Simulation summary

r2SCAN+D4 predicts that LiGeI3 (P3m1) has a calculated band gap of the free-standing monolayer of 1.86 eV.
DD-r2SCANH with spin-orbit coupling gives BaSiB2O6 (P1) a DD-r2SCANH minimum direct gap minus fundamental gap of 0.09 eV.
DFT (r2SCAN) gives orthorhombic carnegieite AlNaSiO4 a cell volume per atom of 13.1 Å³ per atom. In the lab, it shows a volume of 13.26 Å³/atom (diffraction).
DFT (PBE) predicts that Fe2BaO3S (P-31m) has an E_form of -1.60 eV per atom.
DFT (r2SCAN) gives Cu4ScSi (F-43m) a calculated density of 6.76 g/cm^3, an energy relative to competing phases of 223 meV/atom, a cohesion energy of 4.17 eV per atom and a total DOS at the Fermi energy of 0.67 per eV per atom.
r2SCAN+rVV10 predicts that HgAg2O2 (P4_12_12) has a cell volume per atom of 15.7 Å³ per atom. As measured, it has a volume of 16.05 Å³/atom (diffraction).
hybrid DFT (HSE06) gives Sr2PdO3 (Immm) a calculated Eg of 2.07 eV.
DFT (r2SCAN) gives IrNiMg2O6 (R3) a cell volume per atom of 10.1 Å³ per atom.